DFT results

Compound & Space group & Case & Method & Remark & Result & lab value \\
\hline
hexagonal close-packed nickel & - & - & DFT (r2SCAN) & - & N(E) within ~0.2 eV of E$_F$ 1.597 states/eV per atom; average Fermi velocity 2.606 10⁵ m/s; electron spin polarization in an energy window around E$_F$ -82.39 %; maximum local spin moment 0.722 Bohr magnetons & Ni (Fm-3m): ordered moment 0.6 μB (for Ni, reduced to saturation at 0 K) \\
rhombohedral barium titanate & - & lanthanum-on-barium substitution, 25% La-doped & revPBE & doubtful & M$_{tot}$ per cell 0.252 Bohr magnetons; maximum local spin moment 0.051 Bohr magnetons & - \\
hexagonal MoN (molybdenum mononitride) & P6$_3$/mmc & (10$\bar{1}$0) slab, 5.0 Å thick layer & DFT (r2SCAN) & - & surface energy 2.1 J/m^2 & - \\
In2GaSeS3 & P3m1 & sheet, 1 layer & PBEsol+D3(BJ) & - & calculated E$_g$ 0.0 eV & - \\